CoCuSi4 (R-3m), (11-20) surface, 3.9 Å film
functional: DFT-PBE
WF: 4.55 eV

cubic NiMg₃K₄F₁₂ (Im3̄m, #229)
functional: DFT-r2SCAN
formation energy: -3.37 eV/atom

rhombohedral GeSe (R3m, #160), nanosheet, 2 layers
functional: rSCAN
remark: doubtful
ionization potential: 5.80 eV
measured: GeSe (orthorhombic (GeS-type, Pnma)): ionisation energy 5.47 eV (photoemission)

monoclinic TiHfSi₂ (P2₁/m, #11)
functional: DFT-PBEsol
average volume per atom: 15.7 Å³/atom

beta-Ga2O3 (C2/m), (100) surface, 6.0 Å film
functional: DFT-PBEsol
ionization potential: 7.10 eV

monoclinic Sc₂GeHfO₇(010) (Cm, #8), 13.2 Å film
functional: DFT-r2SCAN
ionization potential: 6.92 eV

RhCo3Ni4Al8 (P4/mmm)
functional: DFT-PBEsol
density of states N(E) averaged over approximately EF ± 0.4 eV: 0.514 states/eV per atom

monoclinic Zn₃CdMg₂O₆ (C2, #5)
functional: DFT-HSE06
computed electronic band gap: 2.69 eV

diamond cubic Si (Fd-3m), (111) surface, 9.4 Å film, hydrogen-capped
functional: DFT-PBE
γ (relative to bulk and molecular H₂): 0.113 J m-2

monoclinic GeTi₂O₆(001) (C2, #5), 17.8 Å film
functional: DFT-PBEsol
surface energy: 1.56 J m-2

orthorhombic Al₂Zn(001) (Immm, #71), 16.9 Å film
functional: MACE-MPA-0 (machine-learned potential)
surface energy: 0.83 J m-2

trigonal NiS (P3̄m1, #164), Cl substitutional on S (Cl_{S}), 1 in 18
functional: DFT-PBE
substitution energy: 0.35 eV

hexagonal CdTe(112̄0), 9.4 Å film
functional: DFT-PBEsol
computed minimum direct band gap: 1.525 eV
measured: CdTe (P63mc): band gap 1.47 eV (film, UV-Vis absorption)

orthorhombic IrAgCo(100) (Imm2, #44), 5.4 Å film
functional: DFT-PBEsol
density of states N(E) averaged over approximately EF ± 0.2 eV: 1.200 states/eV per atom
maximum site-projected spin moment: 2.039 Bohr magnetons

cubic Al₄CdZnO₈ (F4̄3m, #216)
functional: DFT-PBE
average volume per atom: 10.3 Å³/atom

orthorhombic AlPtCoTi (Pmmm, #47)
functional: PET-OMat-S (machine-learned potential)
G_Hill: 66.86 GPa
Young's modulus (Voigt–Reuss–Hill average): 177.6 GPa
polycrystalline Poisson's ratio ν (Hill average): 0.329